First-principles data

Task: estimate the rVV10 result for neutral Mo_Te (site 4 of 4) in WMo3Te8 (P-6m2, #187) (36-atom cell).
Answer: calculated HOMO-LUMO energy gap ΔEHL 0.000 eV

Task: estimate the revPBE result for a neutral Si vacancy (next to 2 Si and 2 Sn) in SnGeSi4 (Imm2) (30-atom cell).
Answer: calculated HOMO-LUMO energy gap ΔEHL 0.000 eV

Q: What does r2SCAN+rVV10 give for neutral Va_Se (site 1 of 3) in Hf2Se3Te (P21/m, #11) (24-atom cell) (remark: doubtful: the moment doesn't fit the electron count, so bands are partly filled on this k-mesh)?
A: The calculated HOMO-LUMO energy gap ΔEHL is 0.000 eV.

Task: estimate the PBEsol result for SnGe3 (Pmn21, #31).
Answer: calculated HOMO-LUMO energy gap ΔEHL 0.000 eV

Task: estimate the HSE06 result for S substituting for Br in a sheet of AuBr (1 in 18) (remark: doubtful: the k-mesh, or the interpolation on it, may be too coarse).
Answer: calculated HOMO-LUMO energy gap ΔEHL 0.243 eV, cell spin magnetic moment 1 μ_B and largest local spin magnetic moment μ_spin 0.089 μ_B

Task: estimate the mBJ result for neutral Va_Zr (site 2 of 2) in HfZr2TiO8 (Pm, #6) (24-atom cell).
Answer: calculated HOMO-LUMO energy gap ΔEHL 1.157 eV

Task: estimate the WC result for Ga_Hf in HfSSe (P3m1, #156) (under +1% of biaxial strain in the (0001) plane, 25% Ga).
Answer: calculated HOMO-LUMO energy gap ΔEHL 0.000 eV

Q: What does PBE give for Sn substituting for Al in InGa2AlSb4 (Pmm2) (under -1.6% of biaxial strain in the (001) plane ({001} on the underlying tetragonal axes), 1 in 4)?
A: The calculated HOMO-LUMO energy gap ΔEHL is 0.000 eV.

Q: What does r2SCAN give for Sn2GeSi5 (Cm, #8)?
A: The calculated HOMO-LUMO energy gap ΔEHL is 0.015 eV.

Q: What does HSE06 give for CoF2 (P42/mnm)?
A: The calculated HOMO-LUMO energy gap ΔEHL is 5.004 eV and the largest local spin magnetic moment μ_spin is 2.771 μ_B.
As measured, it has an ordered moment of 2.57 μB (for Co, at a low temperature).

Task: estimate the PBEsol result for Mg_Al in Ga3AlN2P2 (P3m1, #156) (1 in 4).
Answer: calculated HOMO-LUMO energy gap ΔEHL 0.000 eV

Task: estimate the PBEsol result for Zr_Hf in HfTiS4 (Cmmm, #65) (1 in 4).
Answer: calculated HOMO-LUMO energy gap ΔEHL 0.000 eV